Simulation summary

When trigonal NiAgIn (space group P3m1) is calculated with DFT (PBEsol) (remark: without LO-TO splitting), the top zone-centre optical mode is 190 cm-1. When cubic zinc sulphide(110) surface (7.6 Å thick film) is calculated with rev-vdW-DF2, the IP is 6.21 eV. Experiment gives it an ionisation energy of 7.5 eV ((110) face, photoemission). When D019 Zr₃Al is calculated with PET-OMAD-S (machine-learned potential), the cell volume per atom is 20.4 Å³/atom. In experiments on Zr3Al (Pm-3m), the volume is 21.18 Å³/atom (diffraction). When rhombohedral TaNbCN (space group R3m) is calculated with DFT (PBEsol), the unit-cell parameter a is 3.125 Å and the lattice constant c is 15.37 Å. When calcite-type cobalt(II) carbonate is calculated with mBJ (remark: not the ground state), the max. atomic spin moment ms is 2.821 Bohr magnetons. We ran r²SCAN+D3(BJ) on a 2D sheet of monoclinic gallium(II) selenide (space group C2/m) (3-layer stack) and found that its CBM effective mass is 0.36 m_0. When monoclinic Sc₂AlN₃(010) surface (space group C2/c) (13.9 Å thick film) is calculated with vdW-DF-cx, the electron affinity χ is 3.43 eV. When tetragonal ordered Zr₀.₅Ti₀.₅N(110) surface (space group P4/mmm) (8.8 Å thick film) is calculated with DFT (PBEsol), the near-Fermi-level density of states (DOS, window half-width ≈ 0.2 eV) is 0.482 states/eV per atom. When trigonal HfZrVSe₆ (space group P3m1) is calculated with PBE+D3(BJ), the unit-cell parameter a is 4.180 Å, the lattice constant c is 13.21 Å, the volumetric mass density is 6.603 g cm⁻³, the mean nearest-neighbour distance is 2.684 Å and the average layer-to-layer distance is 13.21 Å. We ran PET-MAD-S 1.6 (machine-learned potential) on a neutral H interstitial in Ge (space group R-3m) (under +2% of biaxial strain in the (111) plane, 32-atom cell, from the pure elements) and found that its ΔEf is 0.95 eV. When a neutral gallium-on-phosphorus antisite (site 3 of 5) in trigonal Ga₆P₅As (space group P3m1) (supercell of 36 atoms) is calculated with DFT-LDA (remark: doubtful: the moment doesn't fit the electron count, so bands are partly filled on this k-mesh), the calculated largest Eg near the Fermi energy is 0.555 eV and the calculated HOMO-LUMO gap is 0.000 eV. We ran DFT-LDA on monoclinic Si₇C (space group Cm) (remark: doubtful: it includes the strain energy of another functional's geometry) and found that its mixing energy relative to Si and C in the C2/m structure is 153.0 meV/atom. We ran DFT (PBE) on a neutral lithium-on-manganese antisite in rhombohedral Li₂MgMn₃O₈ (space group R-3m) (supercell of 28 atoms) and found that its average outward displacement of the defect's nearest neighbors is 0.129 Å and its greatest distance moved by any host atom is 0.184 Å. We ran DFT (PBEsol) on monoclinic Ni₂Cu₃Al₅(010) surface (space group Cm) (6.0 Å thick film) and found that its specific surface energy is 1.73 J/m^2. We ran DFT (r2SCAN) on a neutral tungsten-on-molybdenum antisite in hexagonal ordered Mo₀.₅W₀.₅N (space group P-6m2) (supercell of 32 atoms) and found that its near-Fermi-level density of states (DOS, window half-width ≈ 0.4 eV) is 0.505 states/eV per atom. We ran DFT (PBEsol) on rhombohedral GST124(10-11) surface (space group R-3m) (3.7 Å thick film) and found that its near-Fermi-level density of states (DOS, window half-width ≈ 0.2 eV) is 0.527 states/eV per atom.